Calculated properties

## SrGaSiH (space group P3m1), (11-20) surface, 8.3 Å film
HSE12 results
computed band gap: 1.20 eV

## Sn3Se4, Ga-for-Sn substitution (site 1 of 2) in a sheet, 1 in 12
PBEsol results
work function: 5.05 eV

## TlSe-type KInS2(100) surface, 15.4 Å film
PBEsol+D3 results
ionization energy: 6.06 eV

## wurtzite CdTe (space group P63mc, no. 186), neutral H interstitial, 36-atom cell
TPSS results
computed widest gap near the Fermi level: 0.854 eV
computed gap between filled and empty levels: 0.000 eV
experimental value: CdTe (P63mc): band gap = 1.47 eV (film, UV-Vis absorption)

## monoclinic Zr2InS4 (space group P2/m, no. 10), neutral S vacancy (site 1 of 2), 28-atom cell, from the pure elements
PBEsol results
formation energy: 3.41 eV

## IrPdGe2 (space group Pmn21), neutral B interstitial, 32-atom cell
r2SCAN results
density of states within about 0.4 eV of the Fermi level: 0.282 states/eV per atom

## tetragonal LiZr3 (space group I4/mmm, no. 139)
vdW-DF3-opt1 results
density of states within about 0.4 eV of the Fermi level: 1.078 states/eV per atom

## monoclinic BiSb2GaTe6 (space group Cm, no. 8)
BEEF-vdW results
computed smallest direct gap: 0.433 eV

## PdAuIn2, (110) slab, about 12 Å thick, with Ag for the outermost In
r2SCAN results
density of states within about 0.2 eV of the Fermi level: 0.286 states/eV per atom

## Nb5Se2 (space group I4/mmm), sheet, 2 layers
r2SCAN results
work function: 4.10 eV

## Ti2MnIn (space group P4/mmm), (110) surface, 8.5 Å film
r²SCAN+rVV10 results
density of states within about 0.2 eV of the Fermi level: 0.627 states/eV per atom

## orthorhombic YCuS2(001) surface (space group P212121, no. 19), 6.2 Å film
r²SCAN+D3(BJ)-ATM results
ionization energy: 5.62 eV

## cubic VMnCoSi(110) surface (space group F-43m, no. 216), 4.0 Å film
r2SCAN results
remark: doubtful
net magnetic moment: 0.31 μB/atom

## monoclinic Co2Pd3Ni (space group Cm, no. 8), Zn-for-Ni substitution, 1 in 6
r2SCAN results
remark: doubtful: the cells may differ in a second way, such as a distortion that only some of them made, so their differences needn't come from the stated change
lattice constant a: 13.47 Å
lattice constant b: 2.693 Å
lattice constant c: 4.626 Å
mean distance from the doped site to its 12 nearest neighbours: 2.665 Å
change in volume per atom: 0.841 %

## orthorhombic La3Pd (space group Pnma, no. 62)
PBEsol results
density of states within about 0.4 eV of the Fermi level: 1.254 states/eV per atom
shear modulus (Hill average): 15.69 GPa
Young's modulus (Hill average): 41.45 GPa
Poisson's ratio (Hill average): 0.321
longitudinal speed of sound in a polycrystal: 2.876 km/s
transverse speed of sound in a polycrystal: 1.476 km/s

## tetragonal Cs2TeCl4Br2(100) surface (space group I4/mmm, no. 139), 7.5 Å film
LDA results
remark: doubtful: it includes the strain energy of another functional's geometry
surface energy: 0.15 J/m2

## SrPd2Sb2 (space group P4/nmm), (100) surface, 11.6 Å film
r²SCAN+SOC results
density of states within about 0.2 eV of the Fermi level: 0.463 states/eV per atom

## rhombohedral YAu4Zn3(10-10) surface (space group R-3m, no. 166), 6.4 Å film
LDA results
work function: 4.48 eV

## chalcopyrite AgAlTe2, Cd-for-Al substitution, 1 in 8
r2SCAN results
lattice constant a: 6.347 Å
lattice constant c: 12.33 Å
mean distance from the doped site to its 4 nearest neighbours: 2.806 Å
change in volume per atom: 0.974 %

## tetragonal ZrIr2Ni (space group P4/mmm, no. 123)
r2SCAN results
formation energy: -0.66 eV/atom

## double perovskite La2ZnRhO6(010) surface, 11.3 Å film
r2SCAN results
mean distance to the nearest neighbour: 2.054 Å
distance between the film's outermost nuclei: 10.43 Å
shortest distance between two atoms: 1.916 Å

## orthorhombic InGaPSb (space group Pmm2, no. 25)
r²SCAN+rVV10 results
volume: 26.8 Å³/atom

## BaIr4In6, (001) slab, about 10 Å thick (on the ordered crystal's own axes)
HSE06 results
remark: doubtful: this k-mesh is coarse for a metal
work function: 3.93 eV

## monoclinic Ca6S5(010) surface (space group C2/m, no. 12), 11.9 Å film
PBEsol results
ionization energy: 3.23 eV

## tetragonal SrMg6Ga2 (space group P4/mmm, no. 123), In-for-Mg substitution (site 1 of 3), 1 in 24
r2SCAN results
substitution energy: -0.52 eV

## monoclinic BiSb3S2Te4 (space group Pm, no. 6), free-standing 2D crystal, 1 layer
PET-OMat-S+D3(BJ) (machine-learned potential) results
cleavage energy: 0.36 J/m2

## tetragonal CuHg2GaTe4 (space group I-42m, no. 121), Ni-for-Cu substitution, 1 in 4
r2SCAN results
net spin moment of the cell: 1.074 μB
largest spin moment on one atom: 0.834 μB

## tetragonal Tl2MnSiSe4(100) surface (space group I-42m, no. 121), 11.9 Å film
r2SCAN results
remark: not the ground state
ionization energy: 5.57 eV

## Zr4RuN2 (space group Cmcm), Ti substituting for Zr (next to 2 N and 2 Ru), 1 in 16
PBEsol results
remark: doubtful: it relaxed to a cell whose proportions differ from the given one's by over 8%
density of states within about 0.4 eV of the Fermi level: 0.510 states/eV per atom

## monoclinic Ga2SSe2(010) surface (space group Cm, no. 8), 9.4 Å film
HSE06 results
electron affinity: 3.52 eV

## monoclinic In3GaAl2As5P (space group Cm, no. 8)
HSE06 results
density: 4.837 g/cm³
mean distance to the nearest neighbour: 2.471 Å
lattice constant a: 13.72 Å
lattice constant b: 4.133 Å
lattice constant c: 11.71 Å
β of the conventional cell: 115.3 °

## monoclinic ScIrO4(001) surface (space group P21/c, no. 14), 7.0 Å film
optPBE-vdW results
remark: doubtful: the gap is so narrow that the bands may be crossed or inverted
computed band gap: 0.05 eV